Task: estimate the DFT-PBE result for potassium peroxide (KO) [#189].
Answer: V/N 19.1 Å³ per atom
As measured, KO (Cmce) has a volume of 19.10 Å³/atom (diffraction).

Q: What does PET-OMat-S (machine-learned potential) give for Co4AlSiO8 [#216] (+2.4% uniaxial strain along [111])?
A: The V/N is 10.1 Å³ per atom.

Q: What does DFT (r2SCAN) give for TiTa7Al2C6 [#156] (-0.5% biaxial strain in the (0001) plane)?
A: The V/N is 12.6 Å³ per atom.

Task: estimate the DFT (r2SCAN) result for HfTiN2 [#12].
Answer: V/N 10.6 Å³ per atom

Q: What does PET-OMat-S (machine-learned potential) give for bcc Fe [Im-3m] (-1% biaxial strain in the (001) plane)?
A: The V/N is 11.3 Å³ per atom.
In the lab, unstrained Fe (Im-3m) shows a volume of 11.73 Å³/atom (diffraction).

Task: estimate the DFT-PBEsol result for Li6PBi [#187] (-1.5% biaxial strain in the (0001) plane).
Answer: V/N 17.3 Å³ per atom

Q: What does DFT-PBEsol give for Hf3Al3C5 [#194] (-1% biaxial strain in the (0001) plane)?
A: The V/N is 11.6 Å³ per atom.

Task: estimate the PET-MAD-S 1.6 (machine-learned potential) result for Si4GeSn3 [#3] (+3% uniaxial strain along [010]).
Answer: V/N 25.9 Å³ per atom